Calculated properties

Q: What does DFT (PBE) give for HNa2 (space group P-3m1)?
A: The electronic DOS in a window of about ±0.4 eV centered on the Fermi energy is 0.196 states/eV per atom.

Task: estimate the DFT-LDA result for a 2D sheet of orthorhombic germanium(II) selenide (3 layers).
Answer: E_vac − E_VBM 4.76 eV
Experimentally, GeSe (orthorhombic layered, Pnma) has an ionisation energy of 5.48 eV (XPS).

Q: What does DFT (PBE) give for the (100) surface of CsScF4 (space group I-4m2) (8.1 Å film) (remark: doubtful: it includes the strain energy of another functional's geometry)?
A: The surface energy γ is -0.06 J m-2.

Task: estimate the DFT (PBE) result for a neutral hafnium monovacancy (V_Hf) in CHfNNb (space group P-6m2) (32-atom cell).
Answer: electronic DOS in a window of about ±0.4 eV centered on the Fermi energy 0.254 states/eV per atom

Q: What does DFT (PBEsol) give for ordered Al0.125Ga0.875P0.25As0.75 (space group Cm)?
A: The cell volume per atom is 22.0 Å³/atom.

Task: estimate the SCAN result for a neutral selenium monovacancy (V_Se) (site 1 of 3) in Mo3NbS5Se3 (space group P3m1) (36-atom cell, from the pure elements) (remark: doubtful: it includes the strain energy of another functional's geometry).
Answer: E_f 2.69 eV

Task: estimate the DFT (PBE) result for neutral interstitial hydrogen (H_i) in C2SiTa (space group P3m1) (32-atom cell).
Answer: largest atomic shift in the host crystal 0.045 Å

Q: What does DFT-LDA give for Hf2S3Se3Ti (space group P3m1)?
A: The calculated E_LUMO − E_HOMO is 0.000 eV.

Task: estimate the SCC-DFTB (tight binding) result for the (10-10) surface of hcp Ag (space group P63/mmc) (14.9 Å film).
Answer: calculated band gap E_g 0.00 eV
When bulk Ag (Fm-3m) is measured, the band gap is 0 eV (a metal, no gap).

Q: What does PBEsol+D3(BJ) give for ordered Mg0.5Hg0.5Se0.25S0.75 (space group Fmm2)?
A: The orientationally averaged effective hole mass (harmonic average) is 0.331 m0 and the formation energy referenced to the P-4m2 phases of MgHgS2 and MgHgSe2 is 2.325 meV per atom.

Q: What does r2SCAN meta-GGA give for AgZn2 (space group P63/mmc) (remark: doubtful)?
A: The electronic DOS in a window of about ±0.4 eV centered on the Fermi energy is 0.197 states/eV per atom.

Task: estimate the HSE06@PBE result for a (100) slab of ordered Mg0.5Zn0.5F2 (space group Cmmm) (9.7 Å film).
Answer: calculated direct gap E_g,dir 7.078 eV

Q: What does PET-OMat-S (machine-learned potential) give for a gallium atom occupying a silicon lattice site (Ga_Si) (next to 2 Si and 2 Sn) in ordered Si0.5Ge0.25Sn0.25 (space group Pmm2) (under -2.4% of biaxial strain in the (001) plane ({001} on the underlying tetragonal axes), 1 in 16)?
A: The substitutional energy is -0.04 eV.

Q: What does DFT (PBEsol) give for CaF2-type Ga2Pt?
A: The electronic DOS in a window of about ±0.2 eV centered on the Fermi energy is 0.378 states/eV per atom and the average Fermi velocity is 10.70 10⁵ m/s.

Task: estimate the revTPSS result for a (110) slab of rock-salt magnesium monoxide (7.5 Å film).
Answer: calculated direct gap E_g,dir 2.056 eV
As measured, bulk MgO (Fm-3m) has a band gap of 7.8 eV (direct).

Q: What does rev-vdW-DF2 give for PbPdRuZn (space group P4mm)?
A: The calculated band gap E_g is 0.00 eV.